{"compound": "Ti3Pt4Bi4", "space_group": "I-42m", "system": "-1% biaxial strain in the (100) plane", "method": "HSE06", "calculated band gap [eV]": 0.84}
{"compound": "CsCl-type ScAs", "space_group": "Pm-3m", "method": "HSE06", "calculated band gap [eV]": 0.00, "experiment": "ScAs (Fm-3m): band gap = 0 eV (metallic, no gap)"}
{"compound": "RbMgCrCl6", "space_group": "P312", "system": "spins ferromagnetic", "method": "B3LYP", "calculated band gap [eV]": 4.40}
{"compound": "AlZnSbO", "space_group": "P4/nmm", "method": "HSE06", "calculated band gap [eV]": 0.00}
{"compound": "RuPtNi3Al5", "space_group": "P4mm", "method": "HSE06", "calculated band gap [eV]": 0.00}
{"compound": "CaLaInSn", "space_group": "Amm2", "method": "PBEsol", "calculated band gap [eV]": 0.00}
{"compound": "Sc4Te3Se", "space_group": "Cmmm", "method": "HSE06", "calculated band gap [eV]": 0.00}
{"compound": "Sn3Ge2Si7", "space_group": "P3m1", "system": "-2% biaxial strain in the (11-20) plane", "method": "rMS-RPBEl", "remark": "doubtful: the gap is so narrow that the bands may be crossed or inverted", "calculated band gap [eV]": 0.13}
{"compound": "BaIrGeO6", "space_group": "P312", "system": "+2% biaxial strain in the (0001) plane, other dimensions held", "method": "rSCAN", "calculated band gap [eV]": 0.00}
{"compound": "rock-salt GaN", "space_group": "Fm-3m", "system": "+1.5% biaxial strain in the (110) plane", "method": "LDA", "calculated band gap [eV]": 0.30, "experiment": "unstrained GaN (adamantine): band gap = 3.4 eV (300 K)"}
{"compound": "Hf3NbC2Si2", "space_group": "P-6m2", "method": "LDA", "calculated band gap [eV]": 0.00}
{"compound": "YRu2Zn3", "space_group": "P6/mmm", "method": "HSE12s+SOC", "calculated band gap [eV]": 0.00}
{"compound": "Pb3Nb2O8", "space_group": "R-3m", "method": "PBEsol", "calculated band gap [eV]": 2.91, "experiment": "Pb3Nb2O8 (phase not stated): band gap = 2.72 eV"}
{"compound": "ScCuOSe", "space_group": "R-3m", "system": "on the lattice of ScCuOS", "method": "HSE06", "calculated band gap [eV]": 1.92}
{"compound": "matlockite-type BiOBr", "system": "-3% biaxial strain in the (001) plane", "method": "evGW0@r2SCAN", "calculated band gap [eV]": 3.87, "experiment": "BiOBr (P4/nmm): optical gap = 2.63 eV (powder, undoped solvothermal microspheres)"}
{"compound": "Mg2AgAlTe4", "space_group": "I-42m", "system": "-1% biaxial strain in the (100) plane", "method": "DSH", "calculated band gap [eV]": 2.97}
{"compound": "pyrochlore Bi2Sn2O7", "space_group": "Fd-3m", "system": "+2% uniaxial strain along [110], other dimensions held", "method": "HSE06", "calculated band gap [eV]": 3.80, "experiment": "unstrained Bi2Sn2O7 (phase not stated): optical gap = 2.79 eV (powder, direct-transition Tauc plot, UV-vis diffuse reflectance)"}
{"compound": "GeSi7", "space_group": "Cm", "system": "+1.6% biaxial strain in the (010) plane, other dimensions held", "method": "LDA", "calculated band gap [eV]": 0.41}
{"compound": "ZnGaAlS4", "space_group": "I-4", "method": "LDA", "calculated band gap [eV]": 2.79}
{"compound": "Y2TeO6", "space_group": "I-42m", "method": "evGW@r2SCAN", "calculated band gap [eV]": 5.66}
{"compound": "SrPd2Si2", "space_group": "P4/nmm", "system": "+3.38% shear strain between [001] and [110]", "method": "HSE06", "calculated band gap [eV]": 0.00}
{"compound": "C4H4N2O3", "space_group": "P-1", "system": "at 1.5 GPa", "method": "DD-r2SCANH", "calculated band gap [eV]": 5.10}
{"compound": "Cr3C2", "space_group": "P4/mbm", "system": "+1.5% biaxial strain in the (110) plane, other dimensions held", "method": "r2SCAN", "calculated band gap [eV]": 0.00, "experiment": "unstrained Cr3C2 (Pnma): band gap = 0 eV (metallic, no gap)"}
{"compound": "CsRbCaFeH6", "space_group": "P3m1", "method": "N12-SX", "calculated band gap [eV]": 2.23}
{"compound": "LaRuSi2", "space_group": "Cmcm", "method": "HSE12s", "calculated band gap [eV]": 0.00}
{"compound": "PbSi4O9", "space_group": "C2", "method": "HSE06", "calculated band gap [eV]": 4.89}
{"compound": "MgTi2O4", "space_group": "Fd-3m", "system": "-1.2% uniaxial strain along [111]", "method": "PBEsol+DMFT", "calculated band gap [eV]": 0.00}
{"compound": "Al5InP2As4", "space_group": "P3m1", "system": "+2% uniaxial strain along [1-100], other dimensions held", "method": "evGW@r2SCAN", "calculated band gap [eV]": 1.37}
{"compound": "LuTaO4", "space_group": "Cmc21", "system": "+3% uniaxial strain along [001], other dimensions held", "method": "HSE06", "calculated band gap [eV]": 5.03}
{"compound": "PbGe14Si", "space_group": "P3m1", "system": "at 2 GPa", "method": "LDA", "calculated band gap [eV]": 0.00}
{"compound": "CeCoGeH", "space_group": "P4/nmm", "system": "-0.8% biaxial strain in the (110) plane", "method": "PBEsol", "calculated band gap [eV]": 0.00}
{"compound": "C22H12S2", "space_group": "P21", "method": "GW (G0W0@PBEsol)", "calculated band gap [eV]": 2.87}